First-principles data

Crystal  Space group  experiment  Theory  Result
orthorhombic AgInS2  -  band gap 1.98 eV (300 K, polarized electroreflectance); AgInS2 (chalcopyrite, I-42d): density 5 g/cm³ (low-temperature form)  HSE06  calculated minimum vertical gap between the valence and conduction bands 1.67 eV; density ρ 4.78 g/cm3; energy relative to competing phases -64 meV per atom
Tl5Zn2F13  I4/mmm  -  r2SCAN  net magnetic moment μ 0.00 Bohr magnetons per atom